First-principles data

We ran r2SCAN on Sn3GeS4 in Cm (remark: doubtful: it includes the strain energy of another functional's geometry) and found that its heat of formation is -0.27 eV atom⁻¹. When Nb₃W₃Al₂ in Pmm2, #25 is calculated with r2SCAN, the heat of formation is -0.16 eV atom⁻¹. We ran r2SCAN on Ta₂Ga₃ in P4/m, #83 and found that its heat of formation is -0.18 eV atom⁻¹. When TaNbS₅ in Amm2, #38 is calculated with SevenNet-l3i5 (machine-learned potential) (remark: doubtful: it relaxed to a cell whose proportions differ from the given one's by over 8%), the heat of formation is -0.64 eV atom⁻¹. We ran PET-OMat-S (machine-learned potential) on Co₂PdNi₃ in P3m1, #156 and found that its heat of formation is 0.06 eV atom⁻¹. When SiGe₂C in P3m1, #156 is calculated with rev-vdW-DF2, the heat of formation is 0.56 eV atom⁻¹. When Cu₂ZnSnSe₄ in Ama2, #40 is calculated with LDA, the heat of formation is -0.30 eV atom⁻¹. Experiment gives Cu2ZnSnSe4 (I-4) a formation enthalpy of -392 kJ/mol (calorimetry of direct synthesis from the elements). When Pb2Pd3Al in R-3m is calculated with PET-MAD-S 1.6 (machine-learned potential), the heat of formation is -0.35 eV atom⁻¹.